Fe2B2O5 (P-1): calculated and measured properties

Band gap
- calculated, optB86b-vdW: 0.22 eV
- calculated, rev-vdW-DF2: 0.20 eV
- calculated, hybrid DFT (HSE06): 3.50 eV
- calculated, B3LYP, on the r2SCAN+U structure: 3.49 eV
- calculated, r2SCANh: 2.47 eV
- calculated, DFT (r2SCAN): 0.77 eV
- calculated, G0W0 from r2SCAN+U with spin-orbit coupling, on the r2SCAN+U structure: 3.99 eV
- calculated, r2SCAN+D4: 0.76 eV
- calculated, DFT (PBEsol): 0.22 eV
- calculated, DFT (PBE): 0.25 eV
- calculated, PBE0: 4.28 eV
- calculated, vdW-DF3-opt2: 0.19 eV
- calculated, PBEsol with its own U and V, on the r2SCAN+U structure: 4.08 eV
- calculated, GW (G0W0 from r2SCAN): 2.90 eV
- lab: 3.6 eV (absorption edge from diffuse reflectance)